Computed values

Calculations on Sr2InO3Cl (P4/nmm) with r2SCAN+D3(BJ) (remark: without LO-TO splitting) yield a highest optical phonon frequency at Γ of 636 cm⁻¹. As measured, unstrained BaBiO3 (breathing-distorted perovskite, C2/m) has a highest zone-centre phonon of 565 cm⁻¹ (Raman scattering). Calculations on rhombohedral barium bismuthate (+2.25% biaxial strain in the (11-20) plane, other dimensions held) with PBEsol (remark: doubtful: the cells may differ in a second way, such as a distortion that only some of them made, so their differences needn't come from the stated change; without LO-TO splitting) yield a highest optical phonon frequency at Γ of 444 cm⁻¹. With MACE-MPA-0 (machine-learned potential), we obtain for AuSi (Immm) (remark: without LO-TO splitting) a highest optical phonon frequency at Γ of 390 cm⁻¹. With r2SCAN, we obtain for BaAgSeF (P4/nmm) (+1% uniaxial strain along [100]) an atomic volume of 22.6 A^3/atom. Calculations on Zn3PtSn8 (Pm-3m) with HSE06 (remark: without LO-TO splitting) yield a highest optical phonon frequency at Γ of 150 cm⁻¹. Experimentally, unstrained Ga2O3 (C2/m) has a band gap of 4.85 eV (300 K). With evGW0@r2SCAN, we obtain for monoclinic gallium oxide (+2% uniaxial strain along [010], other dimensions held) a theoretical E_gap of 4.49 eV. Calculations on TaIr2Cu (Immm) with HSE06 yield a theoretical E_gap of 0.00 eV. Calculations on Ga3BP4 (P-4m2) (+0.75% biaxial strain in the (001) plane) with HSE06 (remark: without LO-TO splitting) yield a highest optical phonon frequency at Γ of 655 cm⁻¹. With optB86b-vdW, we obtain for CaInGe (C2/m) a mean density of states in a window of roughly ±0.2 eV centred on EF of 0.306 states/eV per atom. Calculations on MgY3N (Pmmm) with PET-OMat-S (machine-learned potential) yield a lowest optical-branch frequency at the BZ center (negative for an imaginary mode) of 102.0 cm⁻¹. With r2SCAN, we obtain for InGa2Al2N5 (R3m) a formation enthalpy of -0.84 eV per atom. Calculations on Hf2WSn3 (R-3m) with r2SCAN+SOC yield a formation enthalpy of 0.25 eV per atom. With PBEsol, we obtain for CSi3 (R-3m) a mean density of states in a window of roughly ±0.2 eV centred on EF of 0.243 states/eV per atom. Calculations on Ca2Zn3S5 (R3m) with r2SCAN yield a reciprocal of the direction-averaged inverse hole effective mass of 0.682 m0. With CHGNet 0.3.0 (machine-learned potential), we obtain for In3AlAs4 (Pm) (remark: without LO-TO splitting) a highest optical phonon frequency at Γ of 238 cm⁻¹. Calculations on RbKSe6At2 (R3) with PET-MAD-S 1.6 (machine-learned potential) yield an atomic volume of 46.2 A^3/atom. In the lab, AgAl (R-3m) shows a volume of 17.18 Å³/atom (diffraction). Calculations on AgAl (Pm) with r2SCAN+SOC yield an atomic volume of 16.4 A^3/atom. Calculations on Cs2SnCl2I2 (I4/mmm) with LDA yield a compression modulus of 20 GPa. With rev-vdW-DF2, we obtain for Ba3Lu2O7 (I4/mmm) a mean density of states in a window of roughly ±0.4 eV centred on EF of 0.939 states/eV per atom. Calculations on Zn5S2Se2Te (R3m) with MACE-MPA-0 (machine-learned potential) yield a compression modulus of 55 GPa. With WC, we obtain for SrCaGe2Se4 (P2/m) (+2.4% biaxial strain in the (001) plane, other dimensions held) an energy difference ΔE with respect to the unstrained lattice of 10.66 meV/atom and a mean in-plane stress (negative in compression) of 2.701 GPa. Calculations on NiCu3In2 (P-3m1) with r2SCAN yield a unit cell dimension a of 4.282 Å, a unit-cell edge length c of 5.418 Å, a crystal density of 9.244 g cm⁻³ and an avg. NN distance rNN of 2.618 Å. Calculations on FeTl3 (P4_2/mnm) with r2SCAN+rVV10 yield an atomic volume of 24.3 A^3/atom. With HSE12s+SOC, we obtain for ScPdAuSn (F-43m) a theoretical E_gap of 0.00 eV.